We ran GGA-PBEsol on cubic V2Pd [Fd-3m] and found that its mean atomic volume is 13.3 Å^3/atom.

When cubic ZrNbMoIr [F-43m] is calculated with SCAN, the mean atomic volume is 16.8 Å^3/atom.

We ran GGA-PBEsol on Ta4NbBi [Amm2] and found that its mean atomic volume is 18.6 Å^3/atom.

We ran PET-MAD-S 1.6 (machine-learned potential) on tetragonal Nb5Mo [P4/mmm] and found that its mean atomic volume is 17.8 Å^3/atom.

We ran HSE06 hybrid DFT on zinc blende CuBr (at a pressure of 1.5 GPa) and found that its mean atomic volume is 22.8 Å^3/atom. In the lab, CuBr (F-43m) at ambient pressure shows a volume of 23.09 Å³/atom (diffraction).

We ran rev-vdW-DF2 on Zr6PdSi2 [P-62m] and found that its mean atomic volume is 20.0 Å^3/atom.

When CsAuSe2O8 [P-1] is calculated with MACE-MPA-0+D3(BJ) (machine-learned potential), the mean atomic volume is 18.5 Å^3/atom.

When CaZnSi2 [R-3m] is calculated with r2SCAN meta-GGA, the mean atomic volume is 19.7 Å^3/atom.

We ran GGA-PBEsol on monoclinic SrLaO4 [Cm] ((100) biaxial strain, ε = +0.75%) and found that its mean atomic volume is 15.9 Å^3/atom.

We ran MEAM (force field) on FeCo5 [P-62m] and found that its mean atomic volume is 11.2 Å^3/atom.

We ran PET-MAD-S 1.6 (machine-learned potential) on monoclinic SrAsPN4 [Cc] and found that its mean atomic volume is 13.3 Å^3/atom.

When monoclinic MgMn2HgTe4 [Pm] is calculated with r2SCAN meta-GGA (remark: not the ground state), the mean atomic volume is 33.3 Å^3/atom.

When trigonal Li2NiO2 [P-3m1] is calculated with PBE0-1/3, the mean atomic volume is 8.2 Å^3/atom. In the lab, Li2NiO2 (Immm) shows a volume of 9.39 Å³/atom (diffraction).

We ran GAM on cubic Sn3InO [Pm-3m] ((001) biaxial strain, ε = +2%) and found that its mean atomic volume is 25.0 Å^3/atom.

When orthorhombic Y2AlSi2 [Immm] is calculated with r2SCAN meta-GGA, the mean atomic volume is 20.4 Å^3/atom. As measured, Y2AlSi2 (Immm) has a volume of 20.17 Å³/atom (diffraction).

When MgGa2SnN4 [Pmm2] is calculated with PET-MAD-S 1.6 (machine-learned potential), the mean atomic volume is 12.7 Å^3/atom.

We ran r2SCAN+SOC on orthorhombic Nb2AuB2 [Cmmm] and found that its mean atomic volume is 12.7 Å^3/atom.

When cubic NbNiCd [F-43m] is calculated with GGA-PBEsol, the mean atomic volume is 17.2 Å^3/atom.

We ran r2SCAN meta-GGA on tetragonal BaMg6Al2 [P4/mmm] and found that its mean atomic volume is 25.0 Å^3/atom.

When AsSBr [P21/m] is calculated with DFT-LDA, the mean atomic volume is 23.5 Å^3/atom.

We ran r2SCAN meta-GGA on rhombohedral SrZnO2 [R-3m] ((10-10) biaxial strain, ε = -1%) and found that its mean atomic volume is 18.6 Å^3/atom. In the lab, unstrained SrZnO2 (Pnma) shows a volume of 13.90 Å³/atom (diffraction).

We ran TM on hexagonal Ta4Nb3 [P6/mmm] and found that its mean atomic volume is 18.3 Å^3/atom.

When rock-salt PbTe [Fm-3m] is calculated with DFT-LDA, the mean atomic volume is 32.3 Å^3/atom. In the lab, it shows a volume of 33.61 Å³/atom (298 K, diffraction).

We ran MACE-MPA-0 (machine-learned potential) on tetragonal AuAgIn4 [P4/mmm] and found that its mean atomic volume is 25.1 Å^3/atom.